Simulation summary

At the LDA level, KEuGeS4 (P2_1) shows a volume of 23.3 Å³/atom. As measured, it has a volume of 25.33 Å³/atom (167 K, diffraction).

According to AM05, Heusler Ru2TiSn (Fm-3m) has a volume of 15.0 Å³/atom.

According to PBE0, NiPS3 (C2/m) has a volume of 21.4 Å³/atom.

According to LAK, Ba2BiFeS5 (Pnma) has a volume of 28.4 Å³/atom. Experiment gives Ba2BiFeS5 (Pnma) a volume of 26.52 Å³/atom (293 K, diffraction).

At the HSE06 level, orthorhombic GdFeO3 shows a volume of 11.5 Å³/atom. Experimentally, it has a volume of 11.50 Å³/atom (diffraction).

According to MACE-MPA-0 (a learned potential that was trained on PBE), at its own relaxed structure and not DFT's, Pt2Al3 (P-3m1) has a volume of 16.2 Å³/atom.

At the SCAN level, monazite-(Nd) (NdPO4) shows a volume of 12.2 Å³/atom. In experiments on it, the volume is 12.14 Å³/atom (diffraction).

At the BEEF-vdW level, orthorhombic Al2W3O12 shows a volume of 16.0 Å³/atom.

According to optB88-vdW, Na2SrGeS4 (R3c) has a volume of 23.3 Å³/atom. As measured, it has a volume of 23.15 Å³/atom (296 K, diffraction).

At the PBE+D3 level, 2H-WSe2 (P6_3/mmc) shows a volume of 19.8 Å³/atom. Experiment gives it a volume of 20.26 Å³/atom (diffraction).

At the vdW-DF3-opt2 level, cubic CsPbCl3 (Pm-3m) shows a volume of 35.8 Å³/atom. As measured, CsPbCl3 (Pm-3m) has a volume of 35.22 Å³/atom (diffraction).

According to BEEF-vdW, YCd4O(BO3)3 (Cm) has a volume of 12.5 Å³/atom. As measured, it has a volume of 11.94 Å³/atom (293 K, diffraction).